DFT results

Q: What does PBEsol give for the scandium zirconium nitride Sc4ZrN5 (space group I4/m) (+0.5% (100) biaxial strain)?
A: The atomic volume is 11 Å³ per atom.

Task: estimate the OFR2 result for the barium iridium platinum oxide BaIrPtO6 (space group P312) (+0.5% (0001) biaxial strain).
Answer: atomic volume 15 Å³ per atom

Q: What does HSE06 give for the calcium hafnium sulfide Ca6HfS8 (space group Fm-3m) (ε = +3% along [111], all other strain components zero)?
A: The electron effective mass is 0.57 m0.

Task: estimate the r²SCAN+rVV10 result for the gold manganese selenide Au4MnSe4 (space group I-42m) (using the Au4MnTe4 cell parameters).
Answer: density of states within about 0.2 eV of the Fermi energy 0.555 states/eV per atom, spin polarisation near the Fermi level 28.82 % and largest local magnetic moment (spin contribution) 4.343 μ_B

Q: What does PBEsol give for Ba3GeAlSn2 (space group Imm2) (-3% uniaxial strain parallel to [100])?
A: The calculated bandgap energy is 0.0 eV.

Task: estimate the r²SCAN+SOC result for the hafnium zirconium zinc oxide Hf5ZrZn2O2 (space group Amm2).
Answer: calculated bandgap energy 0.0 eV

Task: estimate the GW (G0W0 from r²SCAN) result for Rb2InBiBr6 (space group Fm-3m).
Answer: strong-absorption onset (α = 10 μm⁻¹) 2.375 eV, optical reflectance for 589 nm light 20.35 %, real refractive index (589 nm) 2.590, extinction coefficient κ (λ = 589 nm) 0.343, real refractive index (193 nm) 1.472 and extinction coefficient κ (λ = 193 nm) 0.874

Q: What does r2SCAN give for HfTi4C5 (space group R-3m)?
A: The unit-cell edge length a is 3.114 Å, the unit-cell parameter c is 38.02 Å, the crystal density is 6.709 g/cc and the average nearest-neighbor distance is 2.192 Å.

Task: estimate the PBEsol result for potassium manganese trichloride (KMnCl3) (space group Pm-3m) (-2% (111) biaxial strain).
Answer: largest local magnetic moment (spin contribution) 4.137 μ_B, total energy per atom referenced to zero strain 4.811 meV per atom and average in-plane stress (tensile positive) -1.340 GPa
Measurements on unstrained KMnCl3 (β, Pnma) find an ordered moment of 3.78 μB (for Mn, spiral magnetic structure).

Task: estimate the HSE06 result for the sodium lithium molybdenum oxide Na2Li2MoO4 (space group C2/m) (remark: doubtful).
Answer: calculated bandgap energy 1.5 eV

Q: What does PET-OMAD-S (machine-learned potential) give for Ag4TeO5 (space group I4/m)?
A: The GH is 31.73 GPa, the modulus of elasticity (Hill average) is 85.48 GPa, the elastic constant C11 is 114.6 GPa, the elastic constant C12 is 57.58 GPa, the elastic constant C13 is 80.02 GPa and the elastic constant C33 is 237.7 GPa.

Task: estimate the r2SCAN result for lanthanum carbide (LaC2) (space group C2/m).
Answer: heat of formation -0.4 eV/atom
Experiment gives LaC2 (I4/mmm) a formation enthalpy of -17 kcal/mol (298 K).

Q: What does r2SCAN give for Nb2Pb intermetallic (space group I4/mmm)?
A: The elastic-constant Debye temperature TD is 323.3 K.

Q: What does PBEsol give for the cesium sodium osmium oxide CsNaOsO4 (space group I-4)?
A: The electron effective mass is 3.55 m0.

Task: estimate the PET-OMat-S (machine-learned potential) result for Pd3CoGeSi3 (space group Pm).
Answer: heat of formation -0.5 eV/atom

Q: What does r2SCAN give for Al6N2P3As (space group P3m1) (+1% (0001) biaxial strain)?
A: The out-of-plane strain normal to (0001) is -0.571 %.

Task: estimate the B3LYP result for the tin zirconium oxide Sn2ZrO4 (space group P4_2/mbc).
Answer: atomic volume 18 Å³ per atom

Task: estimate the HSE06 result for K3SbO4 (space group Imm2).
Answer: heat of formation -1.5 eV/atom

Task: estimate the PBEsol result for Al5GaP5As (space group P3m1) (-3.6% (0001) biaxial strain).
Answer: calculated minimum direct energy gap 1.836 eV

Task: estimate the PBEsol result for americium(II) bromide (AmBr2) (space group P2_1/c) (remark: doubtful).
Answer: atomic volume 31 Å³ per atom

Task: estimate the HSE06 result for InSiP (space group R3m) (remark: doubtful).
Answer: electron effective mass 0.20 m0

Task: estimate the r2SCAN result for the rubidium potassium copper carbide RbKCu2C4 (space group P-4m2) (remark: doubtful).
Answer: mh* (harmonic average over directions) 1.104 m0

Q: What does PBEsol give for Sb2Te2Se (space group Immm)?
A: The calculated bandgap energy is 0.0 eV.
As measured, Sb2Te2Se (alloy, R-3m) has a band gap of 0.42 eV (98 K, FTIR).

Q: What does Stillinger-Weber (force field) give for Cd3Zn2Se2Te3 (space group R3m) (remark: without LO-TO splitting)?
A: The highest-frequency Γ mode without LO–TO splitting is 293 1/cm.

Q: What does SevenNet-l3i5 (machine-learned potential) give for the cerium nickel indium silicide Ce2Ni4InSi3 (space group P-4m2)?
A: The bulk modulus K is 128 GPa.

Q: What does r²SCAN+D3(BJ) give for the magnesium cadmium lead oxide MgCdPb2O4 (space group Pmm2)?
A: The electron effective mass is 0.66 m0.

Task: estimate the LAK result for BaAuGe3 (space group I4mm) (remark: doubtful: it includes the strain energy of another functional's geometry).
Answer: heat of formation -0.3 eV/atom

Q: What does WC give for ScTiPt intermetallic (space group P-62m)?
A: The density of states within about 0.2 eV of the Fermi energy is 0.767 states/eV per atom.

Task: estimate the r2SCAN result for the magnesium tin zinc selenide MgSnZnSe3 (space group P3m1).
Answer: density of states within about 0.2 eV of the Fermi energy 0.025 states/eV per atom

Task: estimate the r²SCAN-L result for VIr3Ga2 intermetallic (space group P4/mmm) (pressurized to 5 GPa).
Answer: atomic volume 14 Å³ per atom

Task: estimate the PBEsol result for the lanthanum cerium copper silicide LaCeCu2Si2 (space group P-3m1).
Answer: density of states within about 0.2 eV of the Fermi energy 1.362 states/eV per atom, spin polarisation near the Fermi level 37.05 % and largest local magnetic moment (spin contribution) 0.395 μ_B

Q: What does PBEsol give for InAl5P2As4 (space group P3m1) (at 1.5 GPa)?
A: The mh* (harmonic average over directions) is 0.271 m0.